First-principles data

compound; space group; experiment; functional; V/N [Å³/atom]
Sb3As5Se12; Pm; -; PET-OMat-S+D3(BJ) (machine-learned potential); 25.0
Ca4MgTeS4; Immm; -; DFT (PBEsol); 23.1
Ca2ScAgTe4; P2/m; -; DFT (PBEsol); 28.2
Cu2ZnGeTe3Se; Cm; -; PET-MAD-S 1.6 (machine-learned potential); 25.8
YSc2Ti3Pt3; Amm2; -; r²SCAN+D3(BJ); 18.9
KTlCdSnTe4; I222; -; DFT (PBEsol); 31.9
Y2ScIn3Se6; C2/m; -; DFT (PBEsol); 26.2
SrIn2P2; C2/m; SrIn2P2 (P63/mmc): volume = 25.86 Å³/atom (90 K, diffraction); DFT (PBEsol); 25.8
Li2TlICl2; I-42m; -; DFT (LDA); 24.5
Al5PSb4; R3m; -; hybrid DFT (HSE06); 27.5
TmNiSb; F-43m; volume = 20.26 Å³/atom (diffraction); PET-OMat-S (machine-learned potential); 20.7
Cs4BeAs2; R-3m; -; PBE0+SOC; 43.6
TiTa3NbC4; Cm; -; DFT (r2SCAN); 12.1
Sc4Ni6Sn3Ge; Pm; -; MACE-MPA-0 (machine-learned potential); 16.6
Ta6InSn; Pm-3; -; optB88-vdW; 18.8
KVCl6; F-43m; -; PET-OMat-S (machine-learned potential); 30.8
CaY2O4; Cmcm; -; DFT (r2SCAN); 14.1
Sr2InAu3Sn4; P-4m2; -; optPBE-vdW; 26.9
Na3MoO3F3; R3; volume = 13.31 Å³/atom (diffraction); CHGNet 0.3.0 (machine-learned potential); 14.0
Pb3Sn2Se5; Immm; -; PET-MAD-S 1.6 (machine-learned potential); 28.8
TaPt; P4/mmm; -; MACE-MPA-0 (machine-learned potential); 16.4
Mo4S3Te5; Cm; -; DFT (LDA); 21.5
Nb6Ta5Ti; Immm; -; MACE-MPA-0 (machine-learned potential); 18.2
TiMoC; R3m; -; PET-OMat-S (machine-learned potential); 12.8